{"compound": "Y2Si2O7", "space_group": "P21/m, monoclinic", "system": "under biaxial strain of +2% in the (001) plane", "measured": "unstrained Y2Si2O7 (P21/m): volume = 12.79 Å³/atom (diffraction)", "method": "DFT (r2SCAN)", "volume per atom [Å^3/atom]": 13.2}
{"compound": "MgMnSe2 (magnesium manganese selenide)", "space_group": "P-4m2, tetragonal", "system": "under biaxial strain of -1% in the (001) plane", "method": "DFT (PBEsol)", "volume per atom [Å^3/atom]": 25.1}
{"compound": "RuIr3O8", "space_group": "Immm", "system": "-2% biaxial strain in the (100) plane", "method": "DFT (r2SCAN)", "volume per atom [Å^3/atom]": 10.4}
{"compound": "CdSn4Se5 (cadmium tin selenide)", "space_group": "I4/m, tetragonal", "system": "under biaxial strain of -1.5% in the (001) plane", "method": "DFT (PBEsol)", "volume per atom [Å^3/atom]": 24.9}
{"compound": "LaMnSb2 (lanthanum manganese antimonide)", "space_group": "P4/nmm, tetragonal", "method": "DFT (PBEsol)", "volume per atom [Å^3/atom]": 24.7}
{"compound": "W-Ru-Ni-Al compound WRu4NiAl2", "space_group": "R-3m, rhombohedral", "system": "under biaxial strain of -2.4% in the (10-10) plane", "method": "hybrid DFT (HSE06)", "volume per atom [Å^3/atom]": 12.9}
{"compound": "CrSi", "space_group": "P213", "measured": "volume = 12.33 Å³/atom (diffraction)", "method": "BEEF-vdW", "volume per atom [Å^3/atom]": 12.0}
{"compound": "In4Al3P4As3", "space_group": "R3m", "system": "at 1 GPa", "method": "DFT (PBEsol)", "volume per atom [Å^3/atom]": 23.9}
{"compound": "MgCdZnSe3 (magnesium cadmium zinc selenide)", "space_group": "P63mc, hexagonal", "method": "MACE-MPA-0 (machine-learned potential)", "volume per atom [Å^3/atom]": 27.1}
{"compound": "RbIrS2 (rubidium iridium sulfide)", "space_group": "P-3m1, trigonal", "method": "HISS", "volume per atom [Å^3/atom]": 21.1}
{"compound": "Mn4Sb2AsP", "space_group": "P-3m1, trigonal", "method": "DFT (PBEsol)", "volume per atom [Å^3/atom]": 15.4}
{"compound": "Pb2ZnHgTe4 (lead zinc mercury telluride)", "space_group": "P2/m, monoclinic", "method": "DFT (r2SCAN)", "volume per atom [Å^3/atom]": 30.2}
{"compound": "UCu2Si2 (uranium copper silicide)", "space_group": "P4/nmm, tetragonal", "measured": "UCu2Si2 (I4/mmm): volume = 15.75 Å³/atom (diffraction)", "method": "DFT (PBEsol)", "volume per atom [Å^3/atom]": 15.2}
{"compound": "V-Cu compound VCu3", "space_group": "Fm-3m, cubic", "method": "r²SCAN+rVV10", "volume per atom [Å^3/atom]": 11.8}
{"compound": "NbRu3", "space_group": "I4/mmm", "method": "PET-MAD-S 1.6 (machine-learned potential)", "volume per atom [Å^3/atom]": 14.6}
{"compound": "C2F6Hg2O6S2", "space_group": "P-1, triclinic", "system": "P = 6 GPa", "measured": "C2F6Hg2O6S2 (P-1) at ambient pressure: volume = 15.53 Å³/atom (diffraction)", "method": "r²SCAN+D3(BJ)", "volume per atom [Å^3/atom]": 11.9}